DFT results

Within DFT (r2SCAN), Ti2Mo8AlNi [P-1, triclinic] (under 9 GPa pressure) is found to have an atomic volume of 14.6 Å3/atom.
Within DFT (r2SCAN), Cd2Zn3S2Te3 [R3m, rhombohedral] is found to have an atomic volume of 27.3 Å3/atom.
Experimentally, TiCu2Al (Fm-3m) has a volume of 13.66 Å³/atom (diffraction). Within SOGGA, TiCu2Al [P6_3/mmc, hexagonal] is found to have an atomic volume of 13.6 Å3/atom.
Within DFT (r2SCAN), Fr2NiF6 [Fm-3m] is found to have an atomic volume of 20.7 Å3/atom.
Ge4SnS4Te [R3m, rhombohedral] was studied in DFT (PBEsol), where its atomic volume equals 21.5 Å3/atom.
CaLa2TiO6 [R-3, rhombohedral] was studied in DFT (PBEsol), where its atomic volume equals 13.4 Å3/atom.
Within DFT (PBEsol), MgHgPt3Si [R3m, rhombohedral] is found to have an atomic volume of 16.2 Å3/atom.
Within DFT (PBEsol), K2TeBrCl5 [I4mm, tetragonal] is found to have an atomic volume of 28.9 Å3/atom.
RbBrCl2 [R-3m, rhombohedral] was studied in PET-OMAD-S (machine-learned potential), where its atomic volume equals 29.8 Å3/atom.
Pd3AgCu2Au2 [R3m] was studied in SevenNet-0 (machine-learned potential), where its atomic volume equals 15.6 Å3/atom.
Within DFT (PBEsol), Sc6MnAs2 [P-62m] is found to have an atomic volume of 19.2 Å3/atom.
Li6LaSc [P4/mmm, tetragonal] was studied in PET-OMAD-S (machine-learned potential) (remark: doubtful: it relaxed to a cell whose proportions differ from the given one's by over 8%), where its atomic volume equals 23.0 Å3/atom.
Within DFT (PBEsol), Co2O [Pnnm, orthorhombic] is found to have an atomic volume of 9.8 Å3/atom.
Within r2SCAN+D3(BJ)-ATM+SOC, BaCa2Sn [Cmcm, orthorhombic] ((001)-plane biaxial strain: -0.8%) is found to have an atomic volume of 38.9 Å3/atom.
Within DFT (r2SCAN), Ca2CrTaO6 [C2/m, monoclinic] is found to have an atomic volume of 11.6 Å3/atom.
Within DFT (r2SCAN), Ti3NbAlCo [Amm2, orthorhombic] is found to have an atomic volume of 15.7 Å3/atom.
In the lab, C (P63/mmc) shows a volume of 5.56 Å³/atom (diffraction). Within CHGNet 0.3.0 (machine-learned potential), hexagonal diamond (C) is found to have an atomic volume of 5.7 Å3/atom.
Within EAM (force field), AgCu5 [P-62m, hexagonal] is found to have an atomic volume of 13.0 Å3/atom.
Ti3Se [Cmcm] was studied in MACE-MPA-0 (machine-learned potential), where its atomic volume equals 16.4 Å3/atom.
GaB2As3 [P6_3mc, hexagonal] ((0001)-plane biaxial strain: -0.5%) was studied in DFT (r2SCAN), where its atomic volume equals 16.4 Å3/atom.
Within SevenNet-l3i5 (machine-learned potential), RhAgCu5Al [Pmm2, orthorhombic] is found to have an atomic volume of 13.3 Å3/atom.
Within DFT (r2SCAN), Y3Co3Sn [Cmcm, orthorhombic] is found to have an atomic volume of 20.3 Å3/atom.
In3Al3P5Sb [P3m1, trigonal] ((10-10)-plane biaxial strain: -1.5%) was studied in DFT (r2SCAN), where its atomic volume equals 23.9 Å3/atom.
Within r2SCAN+rVV10, ZrTiSSe3 [Pm] is found to have an atomic volume of 23.2 Å3/atom.
Experimentally, GaSe (P63/mmc) has a volume of 24.13 Å³/atom (diffraction). Within hybrid DFT (HSE06), GaSe [Fm-3m, cubic] is found to have an atomic volume of 20.5 Å3/atom.
Ni4Sn3Sb [C2/c] was studied in DFT (PBEsol), where its atomic volume equals 16.7 Å3/atom.
Within DFT (r2SCAN), Co4AgSn5 [P4/mmm, tetragonal] (remark: doubtful) is found to have an atomic volume of 16.9 Å3/atom.
Within PET-OMAD-S (machine-learned potential), TiSiC2 [P63mc] is found to have an atomic volume of 11.6 Å3/atom.
Within DFT (r2SCAN), UCo4Sn [F-43m] is found to have an atomic volume of 13.6 Å3/atom.
HfV3SiC2 [Cmcm, orthorhombic] was studied in MACE-MPA-0 (machine-learned potential), where its atomic volume equals 12.0 Å3/atom.
B2Al5P7 [R3m] (at 8 GPa) was studied in DFT (PBEsol), where its atomic volume equals 16.6 Å3/atom.
Zn3STe2 [P3m1] was studied in hybrid DFT (HSE06), where its atomic volume equals 25.9 Å3/atom.